| Crystal | Space group | System | Functional | Result | experiment |
|---|---|---|---|---|---|
| TmNi₆Te₆Se₂ | R3̄ | - | DFT (PBE) | formation energy from the elements -0.54 eV/atom | - |
| iron diiodide (FeI₂) | - | isolated sheet | DFT (PBE) | nearest-neighbor distance averaged over all atoms 2.824 Å; thickness excluding van der Waals radii 3.231 Å; unit-cell edge length a 4.013 Å; average distance from the Fe site to its 4 nearest neighbors 2.824 Å | - |
| SnSi₃CGe₃ | Cm | biaxially strained by +3% in the (001) plane, cell otherwise fixed | GFN1-xTB (tight binding) | calculated Eg 0.00 eV | - |
| ordered NbTe₀.₇₅S₀.₂₅Se | - | isolated sheet, uniaxial Δa/a0 = +3.2% at fixed transverse dimensions, with a the shortest lattice vector | MACE-MPA-0 (machine-learned potential) | E_strained − E_unstrained 1.321 meV per atom; 2D uniaxial stress σ (positive in tension) 0.864 N/m | - |
| GaAlO₃ | Pmn2₁ | - | HSE06@PBE | calculated smallest valence-to-conduction band gap at the same k-point 4.335 eV | GaAlO3 (alloy, R-3c): band gap = 6.45 eV (film, XPS energy-loss onset) |
| V₂AlO₄ | Imma | - | r2SCAN meta-GGA | magnetic moment per atom 0.71 μB/atom | - |
| rock-salt ScS | Fm-3m | +0.75% biaxial strain in the (110) plane | PET-OMAD-S (machine-learned potential) | E_strained − E_unstrained 1.151 meV per atom; half-trace of the in-plane stress tensor (compression negative) 1.424 GPa | - |
| MoSeTe | P6̄m2 | biaxially strained by -4.5% in the (0001) plane, cell otherwise fixed | r2SCAN+D3(BJ) | E_strained − E_unstrained 62.10 meV per atom; half-trace of the in-plane stress tensor (compression negative) -10.71 GPa | - |